DFT results

compound	symmetry	system	theory	remark	θD from the mean sound velocity [K]	measured
orthorhombic niobium arsenide (NbAs)	Cmcm	-	PBEsol	-	449.1	NbAs (Weyl semimetal phase, I41md): Debye temperature = 450 K (single crystal, calorimetric, thermal relaxation calorimetry)
tetragonal MnK2Br4	I4/mmm	-	r2SCAN	not the ground state	169.7	-
orthorhombic Ga4Nb3Ti	Pmm2	-	PBEsol	-	402.5	-
monoclinic CsHP2MoO9	P2_1/c	-	HSE06	-	237.9	-
orthorhombic AlRh2Pt3	Cmmm	-	PBEsol	-	348.8	-
Cd4MnS4Se	I-4	spins ferromagnetic	PBEsol	-	215.3	-
cubic CdSb2	Pa-3	-	PET-MAD-S 1.6 (machine-learned potential)	-	91.61	-
monoclinic yttrium sesquisulfide (Y2S3)	P2_1/m	lattice parameters set to Bi2S3 values	SOGGA	-	257.7	-